Simulation summary

1. LaLuAl2O6 [P4/mmm], under 3 GPa: PBEsol cell volume per atom 10.1 Å³ per atom
2. Al6O [R-3m]: B3PW91 cell volume per atom 21.5 Å³ per atom
3. ZnS [P3m1], -2% (10-10) biaxial strain: PET-OMAD-S (machine-learned potential) cell volume per atom 18.8 Å³ per atom [experiment: unstrained ZnS (8-layer polytype, P63mc): volume 19.71 Å³/atom (diffraction)]
4. Pb2Cd3SnS6 [P3m1]: PBEsol cell volume per atom 22.2 Å³ per atom